DFT results

- rhombohedral YFeO₃ (YFO) in R3̄c, at the lattice parameters of LaFeO₃: r2SCAN+SOC calculated bandgap energy 0.30 eV [expt.: YFeO3 (Pnma): band gap = 2.6 eV (n-type electrode)]
- Pd7Zn in I4/mmm: GFN1-xTB (tight binding) frequency of the lowest Γ-point optical mode (negative values denote imaginary frequencies) 54.67 cm^-1
- rhombohedral sodium barium silver bromide NaBa₂AgBr₆ in R3, at 0.5 gigapascals: DFT-PBEsol calculated bandgap energy 2.92 eV
- trigonal magnesium mercury zinc telluride Mg₃HgZn₂Te₆ in P3m1: DFT-r2SCAN hole effective mass m_h* harmonically averaged over directions 0.293 m0
- hexagonal nickel gallium antimonide Ni₂GaSb in P6̄m2, at the lattice parameters of Ni₂SnSb: BLYP average DOS within approximately ±0.2 eV of the Fermi level 0.714 states/eV per atom, average v_F 5.082 10⁵ m/s
- CaNiAlSi2 in I-4m2, on the lattice of CaPdAlSi2: DFT-HSE06 calculated bandgap energy 0.00 eV
- hexagonal tungsten phosphide W₂P₃ in P6₃/mmc: rVV10 ρ_calc 9.085 g/cm3, mean NN distance 2.487 Å, a-axis lattice constant 3.199 Å, unit-cell parameter c 19.00 Å, average distance from the P site to its first coordination shell 2.487 Å
- tetragonal La-Pt-Au compound La₂PtAu in P4/mmm: DFT-PBEsol c-axis resistivity scaling figure of merit (ρ_0λ) 10.24 10⁻¹⁶ Ω m², Poisson's ratio ν_H in the Hill approximation 0.402, isotropic aggregate V_P 3.099 km/s, S-wave velocity of the polycrystalline material 1.254 km/s, Θ_D (elastic) 145.5 K
- tetragonal OsO₄ (osmium tetraoxide) in I4̄2m, at 4 gigapascals: HSE06+D3 mean atomic volume 14.0 Å^3/atom [expt.: OsO4 (C2) at ambient pressure: volume = 16.43 Å³/atom (diffraction)]
- trigonal ordered Cd₁.₅Hg₀.₅MnTe₃ in P3m1, at the lattice parameters of Cd₃HgZn₂Te₆: PBEsol+DMFT largest long-lived d-shell local moment in the paramagnetic state 4.817 Bohr magnetons, largest equal-time local magnetic moment of any d shell 4.837 Bohr magnetons
- rhombohedral ZnGa₄P₄S in R3m, (112̄0) in-plane biaxial strain of +1.5%: DFT-r2SCAN relative change in the (112̄0) interplanar spacing -0.751 %
- PtNiGeSi in Pmn21: OFR2 mean atomic volume 14.2 Å^3/atom
- monoclinic ordered CdS₀.₅Se₀.₂₅Te₀.₂₅ in Cm: MACE-MPA-0 (machine-learned potential) K_0 42 GPa
- tetragonal ordered In₀.₄Ga₀.₄Al₀.₂P in I4̄m2: DFT-HSE06 calculated bandgap energy 2.21 eV
- TiVCSi in P-3m1: DFT-r2SCAN average DOS within approximately ±0.2 eV of the Fermi level 0.406 states/eV per atom
- orthorhombic indium telluride In₂Te in Cmcm, +2% equibiaxial strain in (100), other strain components zero: DFT-r2SCAN mean NN distance 3.088 Å, min. Te–1NN distance 3.066 Å, longest Te bond length in the first coordination shell 3.252 Å
- Zr3TiO8 in P-43m, +1.6% biaxial strain in the (001) plane, other dimensions held: DFT-HSE06 calculated minimum direct band gap 5.072 eV
- Cs2CoS2F in P-3m1: DFT-PBEsol elastic stiffness constant C13 33.01 GPa, elastic stiffness constant C33 104.8 GPa, elastic stiffness constant C44 30.21 GPa, Poisson's ratio ν_H in the Hill approximation 0.268, isotropic aggregate V_P 4.315 km/s, S-wave velocity of the polycrystalline material 2.430 km/s
- TaW3 in Cmcm: r2SCAN+SOC mean atomic volume 16.3 Å^3/atom
- trigonal SrPbSO₆ in P312, at the lattice parameters of CaPbSO₆: DFT-HSE06 calculated bandgap energy 3.43 eV
- TiCuAl in Imma: MACE-MPA-0 (machine-learned potential) mean atomic volume 14.7 Å^3/atom
- tetragonal Sc₂Au₂CuZnAl₂ in P4̄m2: PET-MAD-S 1.6 (machine-learned potential) Voigt–Reuss–Hill shear modulus 30.27 GPa, Hill-averaged Young's modulus 82.80 GPa, elastic stiffness constant C11 153.2 GPa, elastic stiffness constant C12 69.13 GPa, elastic stiffness constant C13 90.83 GPa, elastic stiffness constant C33 129.9 GPa
- post-perovskite calcium metastannate, +1% [100] uniaxial strain: DFT-PBEsol energy relative to the unstrained structure 1.203 meV/atom, applied uniaxial stress (σ > 0 for tension) 3.156 GPa
- Ba2Sr2Ti2Te7Se in P1: r2SCANh calculated minimum direct band gap 1.776 eV
- monoclinic magnesium vanadium bromide MgV₂Br₆ in C2/m: r2SCAN+D3(BJ) (remark: not the ground state) electron band mass 1.55 m0
- AlBN2 in Cm, at 4.5 GPa: rev-vdW-DF2 calculated bandgap energy 2.94 eV
- trigonal Ga₆Se₅S in P3m1, at 1.5 gigapascals: MACE-MPA-0+D3(BJ) (machine-learned potential) frequency of the lowest Γ-point optical mode (negative values denote imaginary frequencies) 17.08 cm^-1
- tetragonal BaHgAsH in P4/nmm, (001) in-plane biaxial strain of -1.5%: HSE03 average DOS within approximately ±0.2 eV of the Fermi level 0.064 states/eV per atom, energy relative to the unstrained structure 2.310 meV/atom, avg. in-plane stress (+ = tension) -1.097 GPa
- tetragonal ScRu₂GeP in I4mm, at the lattice parameters of LaRu₂GeP: PBEsol+DMFT largest long-lived d-shell local moment in the paramagnetic state 0.053 Bohr magnetons, largest equal-time local magnetic moment of any d shell 1.456 Bohr magnetons, quasiparticle mass enhancement factor m*/m_b 1.072
- tetragonal yttrium silver phosphide YAg₃P in P4mm: PET-OMat-S (machine-learned potential) mean atomic volume 20.2 Å^3/atom
- rhombohedral Te₂Se in R3m, at 1.5 gigapascals: rev-vdW-DF2 mean atomic volume 29.3 Å^3/atom
- InGa3Al2P6 in Pmm2: DFT (LDA) ΔE_f -0.43 eV atom⁻¹